Computed values

## LiFeBr2I2 [C2, No. 5], +1.5% biaxial (001) strain at constant perpendicular cell length
r2SCAN results
largest local spin magnetic moment μ_spin: 3.806 Bohr magnetons
ΔE vs. the undeformed cell: 0.883 meV per atom
average in-plane normal stress (+ tensile, − compressive): 0.248 GPa

## thortveitite-type manganese pyrovanadate, under biaxial strain of -0.8% in the (001) plane
PBEsol results
remark: doubtful: it relaxed to a cell whose proportions differ from the given one's by over 8%
largest local spin magnetic moment μ_spin: 3.840 Bohr magnetons
ΔE vs. the undeformed cell: 0.734 meV per atom
average in-plane normal stress (+ tensile, − compressive): -1.209 GPa
observed: unstrained Mn2V2O7 (alpha, triclinic, P-1): ordered moment 5.19 μB (single crystal, for Mn, 4 K, single-crystal neutron diffraction refinement)

## LaCuF6 [R-3m], on the lattice of AcCuF6
PBEsol results
largest local spin magnetic moment μ_spin: 1.058 Bohr magnetons

## KNp2Te6 [Immm, No. 71], under biaxial strain of +3% in the (001) plane
LDA results
remark: doubtful: the k-mesh, or the interpolation on it, may be too coarse
largest local spin magnetic moment μ_spin: 3.341 Bohr magnetons

## gadolinium zirconate (Gd2Zr2O7) [C2/m, No. 12]
HSE06 results
largest local spin magnetic moment μ_spin: 6.843 Bohr magnetons

## Pb2RuBiO6 [Fm-3m, No. 225], lattice fixed to that of Ba2RuBiO6
r2SCAN results
largest local spin magnetic moment μ_spin: 2.103 Bohr magnetons

## lead iron tantalate (Pb2FeTaO6) [Pmm2, No. 25], uniaxial strain ε = -1% along [001]
r2SCAN results
remark: not the ground state
largest local spin magnetic moment μ_spin: 4.123 Bohr magnetons
observed: unstrained Pb2FeTaO6 (alloy, R3m): ordered moment 3.08 μB (for Fe, 10 K, neutron powder diffraction)

## RbNaMnH6 [F-43m, No. 216], lattice fixed to that of KNaMnH6
WC results
largest local spin magnetic moment μ_spin: 2.963 Bohr magnetons
magneto-crystalline anisotropy energy per atom (positive values indicate an easy axis): 0.000 meV per atom
magneto-crystalline anisotropy energy (MAE) per volume (positive values favour an easy axis): 0.000 MJ/m³
local orbital moment on the most magnetic species: 0.006 Bohr magnetons

## CrWO4 [P-1]
r2SCAN results
largest local spin magnetic moment μ_spin: 2.823 Bohr magnetons

## Co2PtSiO4 [Fmm2, No. 42]
HSE06 results
largest local spin magnetic moment μ_spin: 2.647 Bohr magnetons

## CsNiRhCl6 [P-31m], +4.5% shear strain between [11-20] and [1-100]
PBEsol results
largest local spin magnetic moment μ_spin: 1.220 Bohr magnetons
ΔE vs. the undeformed cell: 1.258 meV per atom
shear stress σs: 0.412 GPa

## Mg4VO5 [I4/m, No. 87], two-up, one-down spin sequence
PBEsol results
largest local spin magnetic moment μ_spin: 2.510 Bohr magnetons
energy relative to the ferromagnetically initialized solution: -63.61 meV per V atom

## W3VS2Se4Te2 [P3m1, No. 156]
HSEsol results
largest local spin magnetic moment μ_spin: 1.283 Bohr magnetons

## hexagonal gadolinium(III) oxide [P-3m1, No. 164], under +1.8% shear between [11-20] and [1-100]
HLE17 results
largest local spin magnetic moment μ_spin: 6.646 Bohr magnetons

## Pd9NiAg2 [P4/mmm, No. 123], -3% biaxial (001) strain at constant perpendicular cell length
PBEsol+SOC results
remark: doubtful: the k-mesh, or the interpolation on it, may be too coarse
largest local spin magnetic moment μ_spin: 0.703 Bohr magnetons

## Tl2TiFCl4 [P4/mmm, No. 123]
BEEF-vdW results
largest local spin magnetic moment μ_spin: 0.870 Bohr magnetons